Calculated properties

tetragonal AsB₂InSb₂ in I4̄m2 by PET-MAD-S 1.6 (machine-learned potential) → lowest optical phonon frequency at Γ (imaginary shown as negative) 37.43 1/cm
hexagonal AgCo in P6̄m2, nonmagnetic calculation by revPBE (remark: doubtful) → density of states within about 0.4 eV of the Fermi energy 1.974 states/eV per atom
cubic PdSe₂ in Pa3̄ by DFT (PBEsol) → volume 19.4 Å³/atom; vs expt.: PdSe2 (Pbca): volume 21.20 Å³/atom (diffraction)
tetragonal Ga₂S₂Te in I4₁md by DFT (PBE) → volume 27.0 Å³/atom
rhombohedral LiNO₃ in R3m by DFT (PBEsol) → volume 11.1 Å³/atom
orthorhombic Ir₃Mn in Cmcm, -2% (001) biaxial strain by DFT (PBEsol) → volume 13.0 Å³/atom
rhombohedral GaInO₄Zn in R3m by HSE06 hybrid DFT → calculated smallest valence-to-conduction band gap at the same k-point 2.758 eV; vs expt.: GaInO4Zn (R-3m): band gap 3.5 eV (single crystal)
K4BeP2 in R-3m by DFT (PBE) (remark: doubtful) → static relative permittivity 8.8
Ti2CoCu in P4/mmm, +1% biaxial strain in the (100) plane, other dimensions held by DFT-LDA (remark: doubtful) → magnetic moment 0.00 μB/atom
rhombohedral CuGaS₂ in R3̄m, +1.5% (0001) biaxial strain by DFT-LDA → volume 15.3 Å³/atom; vs expt.: unstrained CuGaS2 (I-42d): volume 18.72 Å³/atom (diffraction)
hexagonal BaS in P6₃/mmc, uniaxially strained by +0.8% along [11̄00] by GW (G0W0@PBEsol) → calculated smallest valence-to-conduction band gap at the same k-point 3.704 eV; vs expt.: unstrained BaS (NaCl structure, Fm-3m): smallest direct gap 3.94 eV (2 K, at X)
Ba3In2O5F2 in I4/mmm by DFT (PBEsol) → a 4.182 Å, c-axis lattice parameter 22.63 Å, ρ_calc 6.375 g/cm³, nearest-neighbor distance averaged over all atoms 2.337 Å; vs expt.: a = 4.18, c = 22.82 Å (joint powder X-ray and neutron refinement)